Simulation summary

ordered In0.625Ga0.125Al0.25P0.75Sb0.25 (Pm, #6) / DFT (r2SCAN) / volume per atom 25.7 A^3/atom
ordered Si0.125Ge0.875 (Cm, #8), -1% equibiaxial strain in (010) / Tersoff (force field) / volume per atom 21.9 A^3/atom
Hf2TiN3 (Immm) / PET-MAD-S 1.6 (machine-learned potential) / volume per atom 11.0 A^3/atom
Ru5Cu2Al3 (P2/m, #10) / PET-OMat-S (machine-learned potential) / volume per atom 13.3 A^3/atom
Zn6S2Se3Te (P3m1) / Stillinger-Weber (force field) / volume per atom 22.9 A^3/atom
ordered W0.25Mo0.75N (P2/m, #10) / PET-OMAD-S (machine-learned potential) / volume per atom 9.8 A^3/atom
MnRh6Co (P-6m2, #187) / DFT (PBE) / volume per atom 13.6 A^3/atom
NaAgBr2 (P3m1) / DFT (PBE) / volume per atom 26.2 A^3/atom
In2CS (R3m) / vdW-DF2 / volume per atom 24.0 A^3/atom
delta-TiH2 (Fm-3m) / DFT (PBEsol) / volume per atom 7.0 A^3/atom; vs experiment: volume = 7.42 Å³/atom (diffraction)
AuBiSe2 (P3m1), at 2 GPa / DFT (PBEsol) / volume per atom 26.9 A^3/atom
ordered NaTa0.5Nb0.5O3 (P4/mmm, #123) / DFT (PBEsol) / volume per atom 12.3 A^3/atom
LiBiO2 (R-3m, #166) / PBE+D3(BJ) / volume per atom 13.5 A^3/atom; vs experiment: LiBiO2 (Ibam): volume = 14.51 Å³/atom (diffraction)
MgO (Pm-3n) / DFT (LDA) / volume per atom 14.1 A^3/atom; vs experiment: MgO (Fm-3m): volume = 9.44 Å³/atom (diffraction)
SnGe3SSe3 (Pm), +3.6% uniaxial strain along [010] / rev-vdW-DF2 / volume per atom 24.0 A^3/atom
V2MoRu (Fm-3m, #225), under an applied pressure of 3 GPa / WC / volume per atom 13.5 A^3/atom